Formula & Space group & Case & Theory & Remark & Result & expt. \\
\hline
Zn6SSe2Te3 & P3m1 & neutral V_Zn defect (site 1 of 6), 36-atom simulation cell & PBEsol & doubtful & net spin magnetic moment per cell 0.251 Bohr magnetons; largest atomic spin magnetic moment 0.031 Bohr magnetons & - \\
barium silver phosphide BaAgP & P63/mmc & (11-20) facet, 8.9 Å thick & HSE06 & - & surface energy 0.75 J m⁻² & - \\
Zr-Cu-Bi compound Zr6CuBi2 & P31m & As_Bi defect, substitution level 1/6 & BEEF-vdW & - & DOS within ~0.4 eV of EF 0.877 states/eV per atom & - \\
InGaSe2 & P3m1 & sheet, 1 layer & r2SCAN+D3(BJ) & doubtful & EA 4.04 eV & - \\
Cu-Zn-Al compound Cu5Zn2Al & - & film, in (100) orientation,, thickness ≈ 7 Å, indexed as {110} in the underlying tetragonal cell, Sn substituted for the outermost Al & r2SCAN & - & calculated bandgap energy 0.00 eV & - \\
Zr-Mo-Pd-Rh compound Zr18Mo6PdRh11 & P-31m & - & r2SCAN & - & a-axis lattice constant 8.074 Å; unit-cell parameter c 11.39 Å & - \\
AlB2-type MgB2 & P6/mmm & - & PBEsol & - & mean atomic volume 9.5 Å^3/atom & volume 9.68 Å³/atom (diffraction) \\
scandium indium sulfide Sc8InS4 & I4/m & neutral Sc_i defect, 26-atom cell, chemical potentials of the pure elements & PBEsol & - & E_f 2.63 eV & - \\